Calculated properties

MS-B86bl run on YNa2SbTe4 (space group P2/m) finished: volume = 33 Å³ per atom
r²SCAN run on GaAl3Sb4 (space group R3m) finished: volume = 29 Å³ per atom
r²SCAN run on BSi2P (space group I-42d), +1.2% uniaxial strain along [100] finished: volume = 15 Å³ per atom
rVV10 run on YOBr (space group R-3m) finished: volume = 21 Å³ per atom
HSE run on Y2Te3 (space group Fddd) finished: volume = 35 Å³ per atom
TM run on AgIn2SbTe2 (space group I-4m2) finished: volume = 34 Å³ per atom
GGA-PBEsol run on Sb2Ga2PAs3 (space group Pmm2) finished: volume = 27 Å³ per atom
GGA-PBEsol run on B6N5As (space group Pmm2) finished: volume = 7 Å³ per atom
HSE run on WBa2O4 (space group I4/mmm) finished: volume = 15 Å³ per atom
HSE run on Sn2PbZnP3Sb (space group P1), under biaxial strain of -0.5% in the (100) plane finished: volume = 27 Å³ per atom
PET-OMat-S (machine-learned potential) run on BeZn4Se3Te2 (space group Imm2), -1.5% uniaxial strain along [010] finished: volume = 24 Å³ per atom
GGA-PBEsol run on Al3GaN3P (space group Amm2) finished: volume = 13 Å³ per atom
OFR2 run on Ta2HfGe2Si4 (space group C222) finished: volume = 15 Å³ per atom
optB88-vdW run on Ti5Rh4Pt (space group P4/mmm) finished: volume = 15 Å³ per atom
HSE12s run on Rh2TiY (space group P4/mmm) finished: volume = 17 Å³ per atom
GGA-PBEsol run on SnTi3 (space group P4/mmm) finished: volume = 17 Å³ per atom
r²SCAN run on TiAu4 (space group I4/m) finished: volume = 17 Å³ per atom
Stillinger-Weber (force field) run on Cd6SeTe5 (space group P3m1) finished: volume = 33 Å³ per atom
BEEF-vdW run on Cu2AuPt2 (space group C2/m) finished: volume = 15 Å³ per atom
GGA-PBEsol run on Mo3W (space group C2/m) finished: volume = 15 Å³ per atom
HISS run on RbBrF2 (space group P63/mmc), +1% biaxial strain in the (0001) plane finished: volume = 28 Å³ per atom
SevenNet-l3i5 (machine-learned potential) run on AlCsTe2 (space group C2/c) finished: volume = 44 Å³ per atom
GGA-PBEsol run on Pb3Mg2S4Se (space group R3m) finished: volume = 29 Å³ per atom
GGA-PBEsol run on WBi2O6 (space group Aea2), -1.5% uniaxial strain parallel to [010] finished: volume = 14 Å³ per atom [lab value: unstrained WBi2O6 (Pca21): volume 13.55 Å³/atom (diffraction)]
MACE-MPA-0 (machine-learned potential) run on Mg5CaSe6 (space group Cm) finished: volume = 28 Å³ per atom
PET-MAD-S 1.6+D3(BJ) (machine-learned potential) run on TiZrSi2O8 (space group I-4m2) finished: volume = 10 Å³ per atom
BEEF-vdW run on CoBiTe (space group Pmn21) finished: volume = 23 Å³ per atom
HISS run on AlGaVTi (space group Pmmm) finished: volume = 15 Å³ per atom
GGA-PBEsol run on Pt9Mn2Hf (space group P-3m1) finished: volume = 15 Å³ per atom
r²SCAN run on CuCdGe2P4 (space group I-4) finished: volume = 20 Å³ per atom
r²SCAN run on ZnHgMgTe3 (space group Cm) finished: volume = 32 Å³ per atom
HISS run on Ga2La2O2Se3S (space group Pmc2_1) finished: volume = 20 Å³ per atom